First-principles data

Q: What does rVV10 give for monoclinic molybdenum(IV) bromide [C2/m] (+1.6% uniaxial strain along [001], other dimensions held)?
A: The magnetization M is 0.20 μB per atom.

Q: What does DFT-LDA give for trigonal Se6Te4Zr5 [P-3m1]?
A: The density of states within about 0.4 eV of the Fermi energy is 0.284 states/eV per atom.

Q: What does HISS give for orthorhombic Cu2Ge3SiSr2 [Amm2]?
A: The density of states within about 0.2 eV of the Fermi energy is 0.261 states/eV per atom.

Task: estimate the PET-OMat-S (machine-learned potential) result for tetragonal CrN4Ti4 [I4/m].
Answer: softest optical mode frequency at q = 0 (negative if unstable) 88.90 cm-1

Q: What does hybrid DFT (HSE06) give for trigonal O9PbSr3Ti2 [P-3m1] (on the lattice of Sr3PbSn2O9)?
A: The optical absorption threshold at 10 per micron is 4.003 eV, the reflectance at 589 nm is 15.12 %, the n at 589 nm is 2.273, the extinction coefficient at 589 nm is 0.000, the n at 193 nm is 1.978 and the extinction coefficient at 193 nm is 0.900.

Task: estimate the r²SCAN+D3(BJ) result for TaNbSSe3 [P-3m1] (at 8 GPa).
Answer: B_0 100 GPa

Task: estimate the DFT (PBEsol) result for cubic Ba2O6TaTi [Fm-3m] (at 1.5 GPa).
Answer: density of states within about 0.2 eV of the Fermi energy 0.205 states/eV per atom

Q: What does DFT (r2SCAN) give for trigonal CuLaO8SSe [P3m1]?
A: The formation energy is -1.64 eV/atom.

Task: estimate the r²SCAN+D3(BJ) result for triclinic C16H4Br4N4 [P-1] (+3.6% biaxial strain in the (100) plane, other dimensions held) (remark: doubtful).
Answer: electron effective mass 2.67 m_e

Task: estimate the optB86b-vdW+SOC result for cubic MnPt2Sn [Fm-3m].
Answer: density of states within about 0.2 eV of the Fermi energy 0.544 states/eV per atom, largest on-site spin moment 3.756 μB and maximum magnitude of the site-projected orbital moment 0.020 μB

Q: What does DFT (r2SCAN) give for Au2Si [Fm-3m]?
A: The density of states within about 0.2 eV of the Fermi energy is 0.345 states/eV per atom, the Fermi velocity averaged over the Fermi surface is 12.20 10⁵ m/s, the G_VRH is 31.53 GPa, the isotropic Young's modulus in the Voigt–Reuss–Hill (VRH) scheme is 87.67 GPa, the C11 is 175.1 GPa and the C12 is 111.8 GPa.

Q: What does GW (G₀W₀@HSE06) give for AlN [F-43m] (at 9 GPa)?
A: The computed minimum direct band gap is 6.915 eV.
As measured, AlN (F-43m) has a smallest direct gap of 5.93 eV (film, spectroscopic ellipsometry).